With r2SCAN+DMFT at 600 K with a fixed double counting, we obtain for Fe₂Ga₃Mn₄ (I4/mmm) (double counting: fixed, bands: r2scan, kelvin: 600, wavelength: 5000) a band gap in the paramagnetic state (DMFT optics) of 0.0 eV, a R(5000 nm) from DMFT of 81 %, an optical absorption coefficient α at λ = 5000 nm (DMFT) of 23.4 per μm, a DMFT optical conductivity integrated up to 0.5 eV, normalized to the band-structure value of 75 %, an α_sol (flat surface, DMFT) of 42.5 % and a DMFT luminous transmittance of a 10 nm thick metallic film of 23 %.

With r2SCAN+DMFT at 600 K with a fixed double counting, we obtain for FeMn₃ (Immm) (double counting: fixed, bands: r2scan, kelvin: 600, wavelength: 5000) a band gap in the paramagnetic state (DMFT optics) of 0.0 eV, a R(5000 nm) from DMFT of 88 %, an optical absorption coefficient α at λ = 5000 nm (DMFT) of 37.4 per μm, a DMFT optical conductivity integrated up to 0.5 eV, normalized to the band-structure value of 58 %, an α_sol (flat surface, DMFT) of 28.9 % and a DMFT luminous transmittance of a 10 nm thick metallic film of 15 %.

When Mn2AlB2 (Cmmm) is measured, the band gap is 0 eV (metallic, no gap). With r2SCAN+DMFT at 600 K with a fixed double counting, we obtain for MAB phase Mn2AlB2 (Cmmm) (double counting: fixed, bands: r2scan, kelvin: 600, wavelength: 5000) a band gap in the paramagnetic state (DMFT optics) of 0.0 eV, a R(5000 nm) from DMFT of 77 %, an optical absorption coefficient α at λ = 5000 nm (DMFT) of 18.1 per μm, a DMFT optical conductivity integrated up to 0.5 eV, normalized to the band-structure value of 88 %, an α_sol (flat surface, DMFT) of 50.8 % and a DMFT luminous transmittance of a 10 nm thick metallic film of 33 %.

Calculations on Co₆MnSi (Amm2) (double counting: fixed, bands: r2scan, kelvin: 600, wavelength: 5000) with r2SCAN+DMFT at 600 K with a fixed double counting yield a band gap in the paramagnetic state (DMFT optics) of 0.0 eV, a R(5000 nm) from DMFT of 86 %, an optical absorption coefficient α at λ = 5000 nm (DMFT) of 31.7 per μm, a DMFT optical conductivity integrated up to 0.5 eV, normalized to the band-structure value of 60 %, an α_sol (flat surface, DMFT) of 36 % and a DMFT luminous transmittance of a 10 nm thick metallic film of 22 %.

Calculations on MnTi (Pm-3m) with r2SCAN+DMFT at 600 K with a fixed double counting yield a band gap in the paramagnetic state (DMFT optics) of 0.0 eV, a R(5000 nm) from DMFT of 95 % and an α_sol (flat surface, DMFT) of 39.4 %.

Calculations on BCo₃Fe₃Ga₂ (P-62m) (double counting: fixed, bands: r2scan, kelvin: 600, wavelength: 5000) with r2SCAN+DMFT at 600 K with a fixed double counting yield a band gap in the paramagnetic state (DMFT optics) of 0.0 eV, a R(5000 nm) from DMFT of 83 %, an optical absorption coefficient α at λ = 5000 nm (DMFT) of 27.1 per μm, a DMFT optical conductivity integrated up to 0.5 eV, normalized to the band-structure value of 79 %, an α_sol (flat surface, DMFT) of 42.2 % and a DMFT luminous transmittance of a 10 nm thick metallic film of 28 %.

In the lab, AsMn (P63/mmc) shows a band gap of 0 eV (metallic, no gap). Calculations on NiAs-type AsMn (double counting: fixed, bands: r2scan, kelvin: 600, wavelength: 5000) with r2SCAN+DMFT at 600 K with no U on the anions and a fixed double counting yield a band gap in the paramagnetic state (DMFT optics) of 0.0 eV, a R(5000 nm) from DMFT of 81 %, an optical absorption coefficient α at λ = 5000 nm (DMFT) of 23.3 per μm, a DMFT optical conductivity integrated up to 0.5 eV, normalized to the band-structure value of 70 %, an α_sol (flat surface, DMFT) of 41.5 % and a DMFT luminous transmittance of a 10 nm thick metallic film of 23 %.

With r2SCAN+DMFT at 600 K with a fixed double counting, we obtain for Fe₈GaHf₃ (P3m1) (double counting: fixed, bands: r2scan, kelvin: 600, wavelength: 5000) a band gap in the paramagnetic state (DMFT optics) of 0.0 eV, a R(5000 nm) from DMFT of 83 %, an optical absorption coefficient α at λ = 5000 nm (DMFT) of 27.0 per μm, a DMFT optical conductivity integrated up to 0.5 eV, normalized to the band-structure value of 93 %, an α_sol (flat surface, DMFT) of 36.3 % and a DMFT luminous transmittance of a 10 nm thick metallic film of 18 %.

With r2SCAN+DMFT at 600 K with a U on the anions, we obtain for N₅Ti₄ (I4/m) (double counting: following, bands: r2scan, kelvin: 600, wavelength: 5000) a band gap in the paramagnetic state (DMFT optics) of 0.0 eV, a R(5000 nm) from DMFT of 92 %, an optical absorption coefficient α at λ = 5000 nm (DMFT) of 31.0 per μm, a DMFT optical conductivity integrated up to 0.5 eV, normalized to the band-structure value of 92 %, a solar absorptance α_s of the smooth metallic surface (DMFT) of 65.9 % and a DMFT luminous transmittance of a 10 nm thick metallic film of 64 %.

When AlCo (Pm-3m) is measured, the band gap is 0 eV (metallic, no gap). With r2SCAN+DMFT at 600 K with a fixed double counting, we obtain for B2 AlCo (Pm-3m) (double counting: fixed, bands: r2scan, kelvin: 600, wavelength: 5000) a band gap in the paramagnetic state (DMFT optics) of 0.0 eV, a R(5000 nm) from DMFT of 92 %, an optical absorption coefficient α at λ = 5000 nm (DMFT) of 33.4 per μm, a DMFT optical conductivity integrated up to 0.5 eV, normalized to the band-structure value of 88 %, an α_sol (flat surface, DMFT) of 47.7 % and a DMFT luminous transmittance of a 10 nm thick metallic film of 36 %.

When ErFe2Ge2 (I4/mmm) is measured, the band gap is 0 eV (metallic, no gap). Calculations on ErFe2Ge2 (I4/mmm) (j: 0.3, double counting: fixed, bands: r2scan, kelvin: 600, wavelength: 5000) with r2SCAN+DMFT at 600 K with J = 0.3 eV and a fixed double counting (remark: 4f levels left out) yield a band gap in the paramagnetic state (DMFT optics) of 0.0 eV, a R(5000 nm) from DMFT of 85 %, an optical absorption coefficient α at λ = 5000 nm (DMFT) of 29.1 per μm, a DMFT optical conductivity integrated up to 0.5 eV, normalized to the band-structure value of 79 %, a solar absorptance α_s of the smooth metallic surface (DMFT) of 48.2 % and a DMFT luminous transmittance of a 10 nm thick metallic film of 27 %.

With r2SCAN+DMFT at 600 K with a fixed double counting, we obtain for FeMn₂Si (F-43m) a band gap in the paramagnetic state (DMFT optics) of 0.0 eV, a R(5000 nm) from DMFT of 63 % and an α_sol (flat surface, DMFT) of 36.5 %.

In experiments on AuMn (phase not stated), the band gap is 0 eV (metallic, no gap). Calculations on AuMn (P4/mmm) (double counting: fixed, kelvin: 600, wavelength: 633) with r2SCAN+DMFT at 600 K with a fixed double counting yield a band gap in the paramagnetic state (DMFT optics) of 0.0 eV, a R(633 nm) from DMFT of 66 %, an optical absorption coefficient α at λ = 633 nm (DMFT) of 84.2 per μm, a DMFT optical conductivity integrated up to 0.5 eV, normalized to the band-structure value of 67 %, a solar absorptance α_s of the smooth metallic surface (DMFT) of 35 % and a DMFT luminous transmittance of a 10 nm thick metallic film of 23 %.

With r2SCAN+DMFT at 600 K with a fixed double counting, we obtain for Co₄Ga₃Ge (Im-3m) (double counting: fixed, bands: r2scan, kelvin: 600, wavelength: 5000) a band gap in the paramagnetic state (DMFT optics) of 0.0 eV and a R(5000 nm) from DMFT of 91 %.

With r2SCAN+DMFT at 600 K with J = 0.55 eV and a fixed double counting, we obtain for ZrMn6GaSn5 (P-6m2) (j: 0.55, double counting: fixed, bands: r2scan, kelvin: 600, wavelength: 5000) a band gap in the paramagnetic state (DMFT optics) of 0.0 eV, a R(5000 nm) from DMFT of 79 %, an optical absorption coefficient α at λ = 5000 nm (DMFT) of 21.7 per μm, a DMFT optical conductivity integrated up to 0.5 eV, normalized to the band-structure value of 66 %, a solar absorptance α_s of the smooth metallic surface (DMFT) of 45 % and a DMFT luminous transmittance of a 10 nm thick metallic film of 20 %.

With r2SCAN+DMFT at 600 K with a fixed double counting, we obtain for BFe₆Ga₂ (Fm-3m) (double counting: fixed, bands: r2scan, kelvin: 600, wavelength: 5000) a band gap in the paramagnetic state (DMFT optics) of 0.0 eV, a R(5000 nm) from DMFT of 85 %, an optical absorption coefficient α at λ = 5000 nm (DMFT) of 30.0 per μm, a DMFT optical conductivity integrated up to 0.5 eV, normalized to the band-structure value of 79 %, an α_sol (flat surface, DMFT) of 42.3 % and a DMFT luminous transmittance of a 10 nm thick metallic film of 25 %.

With r2SCAN+DMFT at 600 K with no U on the anions and a fixed double counting, we obtain for Sc4TiN5 (I4/mmm) (double counting: fixed, bands: r2scan, kelvin: 600, wavelength: 633) a band gap in the paramagnetic state (DMFT optics) of 0.0 eV, a R(633 nm) from DMFT of 22 %, an optical absorption coefficient α at λ = 633 nm (DMFT) of 10.9 per μm, a DMFT optical conductivity integrated up to 0.5 eV, normalized to the band-structure value of 92 %, a solar absorptance α_s of the smooth metallic surface (DMFT) of 65 % and a DMFT luminous transmittance of a 10 nm thick metallic film of 59.2 %.

With r2SCAN+DMFT at 600 K with no U on the anions, we obtain for CN₃Ti₄ (Cmmm) (double counting: following, bands: r2scan, kelvin: 600, wavelength: 5000) a band gap in the paramagnetic state (DMFT optics) of 0.0 eV, a R(5000 nm) from DMFT of 96 %, an optical absorption coefficient α at λ = 5000 nm (DMFT) of 59.4 per μm, a DMFT optical conductivity integrated up to 0.5 eV, normalized to the band-structure value of 93 %, an α_sol (flat surface, DMFT) of 38.3 % and a DMFT luminous transmittance of a 10 nm thick metallic film of 65 %.

Calculations on FeO₈RbTi₃ (Cm) (double counting: following, bands: pbesol, kelvin: 600, wavelength: 633) with PBEsol+DMFT at 600 K with no U on the anions yield a band gap in the paramagnetic state (DMFT optics) of 1.5 eV, a R(633 nm) from DMFT of 22 %, an optical absorption coefficient α at λ = 633 nm (DMFT) of 8.0 per μm, a photon energy at α = 5 × 10⁴ cm⁻¹ for an insulator in DMFT of 1.8 eV and a DMFT-calculated solar absorptivity of the insulator at a film thickness of 200 nm of 44 %.

As measured, Co2MnSi (full-Heusler, Fm-3m) has a band gap of 0 eV (metallic, no gap). Calculations on Heusler Co₂MnSi (double counting: fixed, bands: r2scan, kelvin: 600, wavelength: 5000) with r2SCAN+DMFT at 600 K with a fixed double counting yield a band gap in the paramagnetic state (DMFT optics) of 0.0 eV, a R(5000 nm) from DMFT of 79 %, an optical absorption coefficient α at λ = 5000 nm (DMFT) of 21.1 per μm, a DMFT optical conductivity integrated up to 0.5 eV, normalized to the band-structure value of 39 %, an α_sol (flat surface, DMFT) of 42.8 % and a DMFT luminous transmittance of a 10 nm thick metallic film of 18 %.